First-principles data

Pb2SnSe3 in Immm, (100) surface, 10.7 Å film | DFT-HSE06 (remark: doubtful: the step to a band edge, which was taken from another method's bands, may not hold here) | calculated band gap Eg: 0.00 eV; vs lab value: Pb2SnSe3 (alloy, Fm-3m): band gap 0.1 eV (film, doped, 2 K, infrared Landau-level magneto-spectroscopy)
Ni2SbPS6 in P31m, freestanding sheet, 2 layers | DFT-r2SCAN | highest spin moment of any atom: 0.903 μB